{"formula": "trigonal MgZn2F6 (magnesium zinc fluoride)", "sg": "P-31m", "xc": "DFT-r2SCAN", "shear modulus G [GPa]": 45.4, "elastic modulus (E) [GPa]": 119, "transverse contraction ratio": 0.31, "D_calc [g/cm3]": 4.48, "inverse volume compressibility [GPa]": 104, "universal anisotropy": 0.39}
{"formula": "NbVMn", "sg": "Imma", "xc": "DFT-r2SCAN", "shear modulus G [GPa]": 84.9, "elastic modulus (E) [GPa]": 217, "transverse contraction ratio": 0.28, "D_calc [g/cm3]": 7.59, "inverse volume compressibility [GPa]": 162, "universal anisotropy": 0.14}
{"formula": "monoclinic B2 Se4 Sr1", "sg": "P21/c", "xc": "DFT-r2SCAN", "shear modulus G [GPa]": 21.7, "elastic modulus (E) [GPa]": 55.5, "transverse contraction ratio": 0.28, "D_calc [g/cm3]": 4.51, "inverse volume compressibility [GPa]": 39.7, "universal anisotropy": 0.96}
{"formula": "cubic Er2V2O7 (erbium vanadium oxide)", "sg": "Fd-3m", "xc": "r2SCAN+U", "shear modulus G [GPa]": 103, "elastic modulus (E) [GPa]": 267, "transverse contraction ratio": 0.30, "D_calc [g/cm3]": 7.43, "inverse volume compressibility [GPa]": 219, "universal anisotropy": 0.12}
{"formula": "AuCu3-type NdPt3", "xc": "DFT-r2SCAN", "shear modulus G [GPa]": 63.2, "elastic modulus (E) [GPa]": 169, "transverse contraction ratio": 0.33, "D_calc [g/cm3]": 16.6, "inverse volume compressibility [GPa]": 170, "universal anisotropy": 0.29}
{"formula": "cubic terbium titanate", "sg": "Fd-3m", "xc": "DFT-r2SCAN", "shear modulus G [GPa]": 112, "elastic modulus (E) [GPa]": 284, "transverse contraction ratio": 0.27, "D_calc [g/cm3]": 6.74, "inverse volume compressibility [GPa]": 207, "universal anisotropy": 0.01, "observed": "density 6700 kg/m³, bulk modulus 206.3 GPa (single crystal, 300 K, resonant ultrasound spectroscopy)"}
{"formula": "orthorhombic intermetallic Zr2TiAu", "sg": "Ama2", "xc": "DFT-r2SCAN", "shear modulus G [GPa]": 59.2, "elastic modulus (E) [GPa]": 154, "transverse contraction ratio": 0.30, "D_calc [g/cm3]": 9.08, "inverse volume compressibility [GPa]": 126, "universal anisotropy": 0.23}
{"formula": "tetragonal Sc2AuAlC (scandium gold aluminum carbide)", "sg": "P4/mmm", "xc": "DFT-r2SCAN", "shear modulus G [GPa]": 76.7, "elastic modulus (E) [GPa]": 192, "transverse contraction ratio": 0.25, "D_calc [g/cm3]": 6.72, "inverse volume compressibility [GPa]": 127, "universal anisotropy": 0.10}